First-principles data

We ran DFT (r2SCAN) on Cd substituting for In (site 1 of 2) in Ag2In in P-62m (11.1% Cd) and found that its length of lattice vector a is 8.121 Å, its c lattice constant is 2.979 Å, its mean dopant–neighbour distance over the 11 closest atoms is 2.915 Å and its atomic volume change ΔΩ/Ω_0 is -0.720 %.
When Si substituting for Al (12-fold site) in CoAl4 in I4/mmm (1 in 36) is calculated with DFT (r2SCAN), the length of lattice vector a is 2.751 Å, the c lattice constant is 18.67 Å, the mean dopant–neighbour distance over the 12 closest atoms is 2.826 Å and the atomic volume change ΔΩ/Ω_0 is -0.492 %.
When Rb incorporated on the Cs sublattice (RbCs) (site 1 of 2) in Cs3ReO4 in I-42m, #121 (sublattice concentration 1/12) is calculated with DFT (r2SCAN), the length of lattice vector a is 6.751 Å, the c lattice constant is 8.373 Å, the mean dopant–neighbour distance over the 4 closest atoms is 2.992 Å and the atomic volume change ΔΩ/Ω_0 is -0.889 %.
We ran DFT (r2SCAN) on Rh6In3B2Sn2 in P-62m, #189 and found that its length of lattice vector a is 6.565 Å and its c lattice constant is 5.622 Å.
We ran DFT-PBEsol on UMoB4 in Cmmm and found that its length of lattice vector a is 7.281 Å, its lattice constant b is 9.284 Å, its c lattice constant is 3.621 Å, its mass density is 10.24 g cm⁻³, its mean nearest-neighbour (NN) spacing is 1.981 Å and its average nearest-neighbor distance around Mo (CN = 11) is 2.395 Å.
We ran DFT (r2SCAN) on AuAg4Ga in Amm2 and found that its length of lattice vector a is 4.722 Å, its lattice constant b is 2.884 Å and its c lattice constant is 15.07 Å.
We ran DFT (r2SCAN) on TiZn6 in R-3m and found that its length of lattice vector a is 4.197 Å and its c lattice constant is 20.83 Å.
When Ta2WSe2Te4 in P3m1, #156 is calculated with r²SCAN+rVV10, the length of lattice vector a is 3.540 Å and the c lattice constant is 21.32 Å.
When SrCa2Cu2 in P4/mbm is calculated with DFT (r2SCAN), the length of lattice vector a is 7.929 Å and the c lattice constant is 4.448 Å.
We ran DFT (r2SCAN) on MgRh2Si in Cmcm, #63 and found that its length of lattice vector a is 2.989 Å, its lattice constant b is 10.96 Å and its c lattice constant is 6.962 Å.
We ran DFT-PBEsol on CaZnSn in Cmcm, #63 and found that its length of lattice vector a is 4.588 Å, its lattice constant b is 7.900 Å, its c lattice constant is 7.800 Å, its mass density is 5.267 g cm⁻³, its mean nearest-neighbour (NN) spacing is 2.850 Å and its average nearest-neighbor distance around Ca (CN = 12) is 3.283 Å.
When HfNbRh6 in P-6m2, #187 is calculated with DFT (r2SCAN), the length of lattice vector a is 5.549 Å and the c lattice constant is 4.429 Å.
When ZrGe2N4 in R3m, #160 is calculated with DFT (r2SCAN), the length of lattice vector a is 6.035 Å and the c lattice constant is 15.17 Å.
We ran DFT (r2SCAN) on Fe incorporated on the Mn sublattice (FeMn) in cubic perovskite thallium manganese chloride (sublattice concentration 1/6) and found that its length of lattice vector a is 4.989 Å, its mean dopant–neighbour distance over the 6 closest atoms is 2.463 Å and its atomic volume change ΔΩ/Ω_0 is -0.852 %.
When Cu7Sn in Fm-3m, #225 is calculated with DFT (r2SCAN), the length of lattice vector a is 7.420 Å.
We ran r²SCAN+rVV10 on Cl incorporated on the Se sublattice (ClSe) (site 1 of 2) in Ge3Se2Te in P3m1, #156 (sublattice concentration 1/8) and found that its length of lattice vector a is 4.021 Å, its c lattice constant is 10.55 Å, its mean dopant–neighbour distance over the 3 closest atoms is 2.814 Å and its atomic volume change ΔΩ/Ω_0 is 0.824 %.
When Zn incorporated on the Pd sublattice (ZnPd) in PdNi2Sn in P4/mmm, #123 (sublattice concentration 1/8) is calculated with DFT (r2SCAN), the length of lattice vector a is 3.866 Å, the c lattice constant is 3.671 Å, the mean dopant–neighbour distance over the 12 closest atoms is 2.659 Å and the atomic volume change ΔΩ/Ω_0 is -0.255 %.
We ran DFT-PBEsol on Sc incorporated on the Sr sublattice (ScSr) in Sr2RuRhO6 in R-3, #148 (sublattice concentration 1/6) and found that its length of lattice vector a is 5.560 Å, its c lattice constant is 13.20 Å, its mean dopant–neighbour distance over the 9 closest atoms is 2.473 Å and its atomic volume change ΔΩ/Ω_0 is -1.207 %.
We ran DFT (r2SCAN) on Bi incorporated on the Zr sublattice (BiZr) (4-fold site) in ordered Zr0.75Ti0.25O2 in Fmm2, #42 (sublattice concentration 1/6) and found that its length of lattice vector a is 7.327 Å, its lattice constant b is 7.072 Å, its c lattice constant is 10.58 Å, its mean dopant–neighbour distance over the 4 closest atoms is 2.180 Å and its atomic volume change ΔΩ/Ω_0 is 2.936 %.
We ran DFT (r2SCAN) on Pd12Ag3Ge in P4/mmm, #123 and found that its length of lattice vector a is 4.002 Å and its c lattice constant is 15.26 Å.
When chalcopyrite copper gallium diselenide is calculated with DFT (r2SCAN), the length of lattice vector a is 5.610 Å, the c lattice constant is 11.10 Å, the mass density is 5.536 g cm⁻³, the mean nearest-neighbour (NN) spacing is 2.415 Å and the minimum nearest-neighbour distance is 2.409 Å. In experiments on it, a = 5.618 Å and the density is 5.56 g/cm³ (chalcopyrite).
When NbNiSn in F-43m, #216 is calculated with DFT (r2SCAN), the length of lattice vector a is 5.973 Å.
When TiVCrMn in F-43m, #216 is calculated with DFT (r2SCAN), the length of lattice vector a is 5.856 Å, the mass density is 6.804 g cm⁻³, the mean nearest-neighbour (NN) spacing is 2.536 Å and the minimum nearest-neighbour distance is 2.536 Å.
We ran DFT (r2SCAN) on Mo incorporated on the Ta sublattice (MoTa) in Bi3TaO7 in C222_1, #20 (sublattice concentration 1/4) and found that its length of lattice vector a is 7.872 Å, its lattice constant b is 10.93 Å, its c lattice constant is 7.633 Å, its mean dopant–neighbour distance over the 6 closest atoms is 1.986 Å and its atomic volume change ΔΩ/Ω_0 is 0.301 %.